CoGa2O4 in Imma; vdW-DF-cx; Co spin magnetic moment ms 2.44 Bohr magnetons
Sr2ZnSn2OS6 in P-42_1m; HSEsol; lattice parameter a 9.613 Å; unit-cell edge length c 6.283 Å [experiment: a = 9.664, c = 6.33 Å (tetragonal)]
ulexite (NaCaB5O6(OH)6·5H2O); PBE+D3; V/N 8.4 Å³/atom [experiment: volume 8.61 Å³/atom (diffraction)]
α-alane (aluminium hydride); optB88-vdW; formation energy per atom -0.12 eV per atom [experiment: formation enthalpy -11.4 kJ/mol]
CuMnO2 in C2/m; r2SCAN0; computed minimum direct energy gap 3.46 eV
CdI2-type cobalt diiodide, r2SCAN+U+rVV10 relaxed structure; G₀W₀@HSE06 with spin-orbit coupling; computed bandgap energy 3.26 eV
MgZn2-type ScFe2; r2SCAN+D4; V/N 14.5 Å³/atom [experiment: ScFe2 (Fd-3m): volume 14.53 Å³/atom (diffraction)]
trimanganese tetroxide in I4_1/amd; r2SCAN+rVV10 (remark: the highest polar mode's); zone-center TO phonon frequency 595 cm-1